Calculated properties

Q: What does rVV10+SOC give for trigonal NbPt3S3Se5 (space group P3m1, #156)?
A: The density of electronic states g(E) within roughly 0.4 eV on either side of the Fermi level is 0.356 states/eV per atom.

Q: What does SG4 give for tetragonal Ba4Bi2S (space group I4/mmm, #139) (at p = 1.5 GPa)?
A: The hole effective mass (harmonic mean over directions) is 0.408 m0.

Q: What does DFT-r2SCAN give for orthorhombic PbAg2GeO4 (space group I222, #23) (at p = 4 GPa)?
A: The electron band mass is 0.72 m0.

Q: What does DFT-r2SCAN give for orthorhombic Hf2Ir3Ni3 (space group Pmmm, #47)?
A: The unit cell dimension a is 3.853 angstrom, the unit-cell parameter b is 3.869 angstrom, the length of lattice vector c is 7.561 angstrom, the ρ is 16.35 g cm⁻³, the average nearest-neighbor distance ⟨d_NN⟩ is 2.690 angstrom and the shortest Ir–X distance (X in the first shell) is 2.683 angstrom.

Q: What does DFT-PBEsol give for monoclinic PbN3Br (space group P21/m, #11) (remark: without LO-TO splitting)?
A: The ω_max(Γ) is 2152 cm⁻¹.

Task: estimate the DFT-PBEsol result for tetragonal CrFe5Al2 (space group I4/mmm, #139) (-2.4% [001] uniaxial strain).
Answer: mean strain normal to the load axis 0.866 %

Task: estimate the rVV10 result for monoclinic C6H12N2O4Sn (space group C2/c, #15).
Answer: ρ 2.060 g cm⁻³, average nearest-neighbor distance ⟨d_NN⟩ 1.212 angstrom, unit cell dimension a 11.53 angstrom, unit-cell parameter b 8.024 angstrom, length of lattice vector c 10.28 angstrom and interaxial angle β in the conventional cell 91.67 degrees

Task: estimate the DFT-r2SCAN result for tetragonal Mg4Pd3In (space group P4/mmm, #123).
Answer: atomic volume 17.1 Å³ per atom

Task: estimate the DFT-PBEsol result for orthorhombic IrBiTe (space group Pmn21, #31).
Answer: bulk modulus B_0 117 GPa

Task: estimate the PET-OMat-S (machine-learned potential) result for tetragonal V5W3Pd4 (space group I4mm, #107) (I4mm-type order, 67% pairs of dissimilar atoms).
Answer: atomic volume 14.8 Å³ per atom

Task: estimate the DFT-PBEsol result for NpIr2Si2 (space group P4/nmm) (+1.5% uniaxial strain along [001]) (remark: not the ground state).
Answer: computed electronic band gap 0.00 eV

Q: What does DFT-PBEsol give for cubic ordered Ba0.75Sr0.25Po (space group Pm-3m, #221)?
A: The bulk modulus B_0 is 29 GPa.

Task: estimate the SevenNet-0 (machine-learned potential) result for tetragonal Ta7Mo (space group P4/mmm, #123).
Answer: isotropic shear modulus μ (Hill approximation) 17.19 GPa, polycrystalline Young's modulus (Hill) 50.17 GPa, elastic modulus C11 227.2 GPa, elastic modulus C12 200.5 GPa, elastic modulus C13 187.3 GPa and elastic modulus C33 240.1 GPa

Q: What does DFT-r2SCAN give for orthorhombic LaCu4In (space group Cmmm, #65)?
A: The ρ is 8.063 g cm⁻³, the average nearest-neighbor distance ⟨d_NN⟩ is 2.648 angstrom, the unit cell dimension a is 5.194 angstrom, the unit-cell parameter b is 9.452 angstrom, the length of lattice vector c is 4.262 angstrom and the mean first-shell distance at the Cu site is 2.757 angstrom.

Q: What does DFT-PBEsol give for triclinic MoFe3B4 (space group P-1, #2)?
A: The formation energy per atom is -0.37 eV per atom.

Q: What does WC give for orthorhombic BaPd (space group Pnma, #62) (remark: doubtful: it includes the strain energy of another functional's geometry)?
A: The formation energy per atom is -0.58 eV per atom.

Q: What does DFT-PBEsol give for tetragonal PbCu2O2 (space group I41/amd, #141)?
A: The formation energy per atom is -0.64 eV per atom.

Task: estimate the SevenNet-0 (machine-learned potential) result for tetragonal EuAgSF (space group P4/nmm, #129).
Answer: atomic volume 19.0 Å³ per atom

Task: estimate the DFT-PBEsol result for HfO3 (space group R-3m).
Answer: formation energy per atom -1.91 eV per atom

Task: estimate the DFT-HSE06 result for orthorhombic ordered In0.5Ga0.5P0.5Sb0.5 (space group P2221, #17) ((001) plane strained biaxially by +2%).
Answer: computed electronic band gap 0.27 eV

Task: estimate the r2SCAN+D3(BJ) result for SiCl3 (space group R-3).
Answer: computed electronic band gap 5.51 eV

Q: What does DFT-PBEsol give for hexagonal LiBi (space group P63/mmc, #194)?
A: The computed electronic band gap is 0.00 eV.
When LiBi (P4/mmm) is measured, the band gap is 0 eV (a metal, no gap).

Q: What does DFT-r2SCAN give for HgS (space group P42/mnm)?
A: The structural energy difference relative to the P3m1 form is 31.36 meV per atom.

Q: What does HISS give for tetragonal Au5Zn3 (space group P4/mmm, #123) (at p = 20 GPa)?
A: The density of electronic states g(E) within roughly 0.2 eV on either side of the Fermi level is 0.165 states/eV per atom.